{"formula": "Ag3Zr2F14", "sg": "P-1", "xc": "HSE", "calculated band gap [eV]": 2.9}
{"formula": "Sc₂Zr₅O₁₃", "sg": "#146", "xc": "HSE", "calculated band gap [eV]": 5.5}
{"formula": "LiGe₃SbTe₅", "sg": "#160", "xc": "HSE", "calculated band gap [eV]": 1.0}
{"formula": "RbNa₂Bi", "sg": "#59", "xc": "HSE06 with spin-orbit coupling", "calculated band gap [eV]": 0.1}
{"formula": "Tm₂CuGe₂O₈", "sg": "#8", "xc": "HSE", "remark": "4f levels left out", "calculated band gap [eV]": 4.2}
{"formula": "Sc2Mg2Hf", "sg": "I4/mmm", "xc": "r²SCAN", "calculated band gap [eV]": 0.0}
{"formula": "Ta2Cr3Si", "sg": "P63/mmc", "xc": "r²SCAN", "calculated band gap [eV]": 0.0}
{"formula": "CaZn7(O2)8", "sg": "R-3", "xc": "r2SCANh", "calculated band gap [eV]": 4.1}
{"formula": "HgCd₄Ga₂Se₈", "sg": "#119", "xc": "DD-RSH-CAM with spin-orbit coupling", "calculated band gap [eV]": 1.8}
{"formula": "Sc8Ni2Ru", "sg": "C2/m", "xc": "r²SCAN", "calculated band gap [eV]": 0.0}
{"formula": "PbBiVO5", "sg": "C2/m", "xc": "HSE", "calculated band gap [eV]": 3.7}
{"formula": "MnPt₆Sb", "sg": "#123", "xc": "r²SCAN", "calculated band gap [eV]": 0.0}
{"formula": "Pd15TiSe32", "sg": "P1", "xc": "HSE", "calculated band gap [eV]": 0.0}
{"formula": "Ba(SCN)Cl", "sg": "P21/m", "xc": "HSE", "calculated band gap [eV]": 5.2}
{"formula": "Nb₃Rh", "sg": "#223", "xc": "r2SCAN+rVV10", "calculated band gap [eV]": 0.0, "measured": "band gap 0 eV (a metal, no gap)"}
{"formula": "ordered MgSe₀.₅S₀.₅", "sg": "#115", "xc": "HSE", "calculated band gap [eV]": 3.8}
{"formula": "Zr₇SnO₁₆", "sg": "#1", "xc": "HSE", "calculated band gap [eV]": 5.4}
{"formula": "orthorhombic FeS₂", "xc": "HSE", "calculated band gap [eV]": 2.2}
{"formula": "Ca₂TiO₄", "sg": "#139", "xc": "HSE", "calculated band gap [eV]": 3.5}
{"formula": "CuAs2", "sg": "P21/c", "xc": "r²SCAN", "calculated band gap [eV]": 0.6}
{"formula": "LaPd₂As", "sg": "#62", "xc": "r²SCAN", "calculated band gap [eV]": 0.0}
{"formula": "MgB9N", "sg": "R-3m", "xc": "DD-r2SCANH", "calculated band gap [eV]": 2.6}
{"formula": "Cu3Ta7O19", "sg": "P63/m", "xc": "DD-RSH-CAM with spin-orbit coupling", "calculated band gap [eV]": 3.3}
{"formula": "Y₅Nb₂O₁₂", "sg": "#12", "xc": "HSE", "calculated band gap [eV]": 1.7}
{"formula": "MgPtO₃", "sg": "#161", "xc": "HSE", "calculated band gap [eV]": 2.8}
{"formula": "W₃TeO₁₂", "sg": "#1", "xc": "an optimally tuned hybrid with spin-orbit coupling", "calculated band gap [eV]": 3.7}
{"formula": "rutile-type IrO₂", "xc": "GGA-PBEsol", "calculated band gap [eV]": 0.0, "measured": "band gap 0 eV (rutile, metallic, no gap)"}
{"formula": "La₂MgCo₂", "sg": "#65", "xc": "r²SCAN", "calculated band gap [eV]": 0.0}
{"formula": "Cs₂UO₄", "sg": "#139", "xc": "HSE", "calculated band gap [eV]": 3.6}
{"formula": "BiCu₁₆B₁₅Se₃₂", "sg": "#82", "xc": "r2SCANh", "calculated band gap [eV]": 1.7}
{"formula": "Na2O", "sg": "Fm-3m", "xc": "HSE", "calculated band gap [eV]": 3.5}
{"formula": "Al₂SnO₅", "sg": "#15", "xc": "HSE", "calculated band gap [eV]": 4.0}